Calculated properties

With DFT-r2SCAN, we obtain for the (31-1) CdAg3Mg6 surface (space group P21/m) a workfunction of 4.00 eV.

Calculations on AlNi2CoSi5 (space group C2/c) with DFT-r2SCAN yield a magnetic moment of 0.00 μB/atom.

With DFT-r2SCAN, we obtain for InSm3S6 (space group Pnnm) an average volume per atom of 22.4 Å3/atom. As measured, it has a volume of 21.95 Å³/atom (diffraction).

Calculations on triclinic CuWO4 (space group P-1) with DFT-r2SCAN yield a density of 7.74 g/cm^3, a signed distance to the hull of all other phases (positive above) of 4 meV/atom and a cohesive energy E_c of 5.67 eV/atom. As measured, it has a density of 7.79 g/cm³ (distorted wolframite, single crystal, X-ray density, X-ray diffraction).

With DFT-r2SCAN, we obtain for Na2NiH4 (space group I4/mmm) a density of 2.67 g/cm^3, a signed distance to the hull of all other phases (positive above) of -2 meV/atom and a cohesive energy E_c of 2.56 eV/atom.

Calculations on the (101) AgCu2Pd2Pr surface (space group Imm2) with RPA, on RPBE's structures yield a hydrogen adsorption energy in the random phase approximation of -0.51 eV, a RPA adsorption energy of CO of -0.62 eV and an atomic hydrogen adsorption energy minus CO adsorption energy within the random-phase approximation (RPA) of 0.12 eV.

With DFT-HSE06, we obtain for HgAg2GeTe3S (space group Cm) a p-type Fermi surface complexity factor calculated with the HSE06 hybrid functional of 1.2, a smallest principal hole effective mass (HSE06) of 0.16 m0, a maximum effective mass of holes over all directions with the HSE06 hybrid functional of 1.00 m0, a smallest HSE06 direct gap between the top two valence bands near the band edge of 0.16 eV, an assured hole complexity factor calculated with the HSE06 hybrid functional of 1.2 and an assured hole density-of-states effective mass (HSE06) of 0.37 m0.

Calculations on InMnCo2 (space group Fm-3m) with DFT-r2SCAN yield a rigidity modulus of 73 GPa and a modulus of elasticity in tension of 183 GPa.

With DFT-r2SCAN, we obtain for ScYSe3 (space group Pnma) an enthalpy of formation of -2.06 eV/atom.

With DFT-r2SCAN, we obtain for BiPd7Sm8Sb16 (space group I-4m2) an enthalpy of formation of -0.85 eV/atom.

With DFT-r2SCAN, we obtain for the neutral V_Al defect in AlPt2Mg (space group Fm-3m) a vacancy-induced change in total magnetic moment of 0.00 μB.

With r²SCAN+U, we obtain for BaCuO4 (space group P-1) a magnetic moment of 0.00 μB/atom.